Simulation summary

## RuY₂O₅ in P6₃/mmc
r²SCAN results
density: 5.58 g cm⁻³
energy above the convex hull of competing phases: 173 meV/atom
cohesive energy Ec: 6.33 eV per atom

## Ga3O4 in C2/c
r²SCAN results
atomic volume: 11.1 Å3/atom

## Li4Mn3Ga2Te9 in C2
r²SCAN results
bulk modulus K: 29 GPa

## SnYb₂Pb₃Te₆ in P3m1
r2SCAN+rVV10 results
remark: with spin-orbit coupling
energy above the convex hull of competing phases: 45 meV/atom

## IrAl₂O₆ in P3̄1m, (0001) slab
r²SCAN results
ionization potential (IP): 8.24 eV

## GaLaBa₂S₅ in Pbcm
r²SCAN results
density: 4.57 g cm⁻³
cohesive energy Ec: 4.92 eV per atom

## Al₃MnTi₄ in P4/mmm, (4 2 1) slab
GGA-PBEsol results
work function φ: 3.94 eV

## Ga₂Os in I4/mmm
r2SCAN+rVV10 results
net magnetization: 0.00 μB/atom

## MoTe in C2/m
r2SCAN+rVV10 results
density: 7.05 g cm⁻³
energy above the convex hull of competing phases: 3 meV/atom
cohesive energy Ec: 4.50 eV per atom
total DOS at the Fermi energy: 0.35 per eV per atom

## Be₂MgH₆ in P2₁/c
r²SCAN results
density: 0.91 g cm⁻³
energy above the convex hull of competing phases: 45 meV/atom
cohesive energy Ec: 2.70 eV per atom

## BiCuInSe4 in R3m
r2SCAN+rVV10 results
enthalpy of formation: -0.43 eV per atom

## Mn3TiN3 in P4/nmm
r²SCAN results
maximum local magnetic moment: 3.37 Bohr magnetons
Js: 0.23 T
Fermi-level spin polarization magnitude: 17 %
energy of the lowest non-ferromagnetic order relative to the ferromagnetic state: -108 meV per magnetic atom

## Pd₃FeHfSc₃Sb₄ in R3m, (101̄1) slab
r2SCAN+rVV10 results
surface energy σ: 1.51 J m⁻²

## NaCr3O8 in C2/m
r2SCAN+U results
maximum local magnetic moment: 2.32 Bohr magnetons
Js: 0.00 T
energy of the lowest non-ferromagnetic order relative to the ferromagnetic state: -5 meV per magnetic atom

## Rh₂CoF₁₂ in R3̄
r2SCAN+U+rVV10 results
remark: the magnetic order is undecided
net magnetization: 0.00 μB/atom

## MnLa₂BaO₆ in C2/m
r2SCAN+U results
enthalpy of formation: -3.00 eV per atom

## ScCaCF in C2/m
r²SCAN results
enthalpy of formation: -1.79 eV per atom

## Mn₃Ti₃Ge₂Si in P6̄2m, double counting: fixed, bands: pbesol, kelvin: 600
PBEsol+DMFT at 600 K with a fixed double counting, paramagnetic results
DMFT-calculated electronic gap of the paramagnet: 0.0 eV
m*/m_DFT from DMFT: 3.06
γ_DMFT per f.u.: 81.9 mJ/(mol K²)
long-time local moment from DMFT: 1.70 Bohr magnetons
instantaneous on-site magnetic moment m_inst (DMFT): 2.55 Bohr magnetons

## Y₂Ba₃P₄ in Cmcm
r²SCAN results
density: 4.15 g cm⁻³
energy above the convex hull of competing phases: 112 meV/atom
cohesive energy Ec: 4.51 eV per atom

## TlMn₂As₂ in I4/mmm
r2SCAN with spin-orbit coupling in second variation results
orbital magnetic moment of the most magnetic atom (r2SCAN): 0.017 Bohr magnetons

## Sr5O3 in Cmcm
r²SCAN results
calculated band gap: 0.00 eV

## CrAlScFeTe₆ in P2₁
r2SCAN+rVV10 results
enthalpy of formation: -0.59 eV per atom

## AlIn₂O₄ in P3̄m1
r²SCAN results
net magnetization: 0.00 μB/atom

## Mn₂O₃ (manganese(III) oxide) in C2/c
r2SCAN+U results
maximum local magnetic moment: 3.29 Bohr magnetons
Js: 0.00 T
energy of the lowest non-ferromagnetic order relative to the ferromagnetic state: -24 meV per magnetic atom
experiment: Mn2O3 (Pbca): ordered moment = 4.2 μB (for Mn, 2 K, neutron powder diffraction)